DFT results

* tetragonal LaRu2GeP (I4mm): rev-vdW-DF2 density of states within about 0.4 eV of the Fermi energy 0.413 states/eV per atom
* IrRhAl4, (010) film, about 7 Å thick (on the ordered crystal's own axes): HSE density of states within about 0.2 eV of the Fermi energy 0.301 states/eV per atom
* GdNiBi (F-43m), neutral Ni-on-Bi antisite, 24-atom cell: GGA-PBEsol average displacement of first-nearest-neighbor atoms away from the defect site 0.034 Å, largest displacement magnitude among host-lattice atoms 0.101 Å
* Zr2Ag3 (I4/mmm), (110) surface, 9.5 Å film: HSE03 (remark: doubtful: it includes the strain energy of another functional's geometry) E_surf 1.45 J m-2
* LaPd8In2 (P-1), (010) surface, 12.3 Å film: N12 (remark: doubtful: it includes the strain energy of another functional's geometry) E_surf 1.33 J m-2
* tetragonal ordered Mg0.75Cd0.25Te (P-4m2), arsenic-for-tellurium substitution (As_Te) (next to 2 Cd and 2 Mg), 1 out of 16: TASK computed largest gap near EF 3.303 eV, computed ε(lowest unoccupied) − ε(highest occupied) 0.000 eV [measured: Mg0.75Cd0.25Te (alloy, F-43m): band gap = 2.8 eV (film)]
* tetragonal silver zinc manganese sulfide AgZn2MnS4 (I-42m): HSE12 density of states within about 0.4 eV of the Fermi energy 0.204 states/eV per atom, spin polarization near EF 99.31 %, maximum spin magnetic moment on a single atom 4.350 Bohr magnetons
* monoclinic In6P2As3Sb (C2), selenium-for-phosphorus substitution (Se_P) (site 1 of 2), 1 out of 6: r²SCAN (remark: doubtful) substitutional energy -0.16 eV
* triclinic LuGaB2O5N (P1), distant pair: MACE-MPA-0 (machine-learned potential) pair association energy (negative favors association) 0.211 eV
* rhombohedral rhodium platinum antimonide RhPt3Sb8 (R-3), neutral antimony-site vacancy (V_Sb) (next to 3 Pt and 1 Sb), calculated in a cell of 24 atoms: OFR2 density of states within about 0.4 eV of the Fermi energy 0.409 states/eV per atom
* monoclinic beryllium zinc telluride Be2ZnTe3 (Cc), copper-for-zinc substitution (Cu_Zn), 1 out of 6: GGA-PBEsol substitutional energy 1.13 eV
* tetragonal B2PAs (I-42d), (110) face, slab thickness = 9.8 Å: HSE computed smallest valence-to-conduction band gap at the same k-point 1.963 eV
* Cs4ZnAs2 (R-3m): GGA-PBEsol (remark: without LO-TO splitting) highest optical phonon frequency at Γ 321 cm^-1
* A15 V3Ir (Pm-3n): r²SCAN unit cell dimension a 4.761 Å, volumetric mass density 10.62 g cm⁻³, average nearest-neighbor distance ⟨dNN⟩ 2.451 Å, average nearest-neighbor distance around Ir (CN = 12) 2.662 Å [measured: a = 4.785 Å (Cr3Si type)]
* tetragonal lanthanum tin oxide LaSnO (P4/nmm), (100) face, slab thickness = 10.1 Å: HSEsol (remark: doubtful) density of states within about 0.2 eV of the Fermi energy 0.187 states/eV per atom
* monoclinic ordered Cs0.6Rb0.4I (C2/m), (100) face, slab thickness = 22.9 Å: mBEEF (remark: doubtful: it includes the strain energy of another functional's geometry) E_surf 0.25 J m-2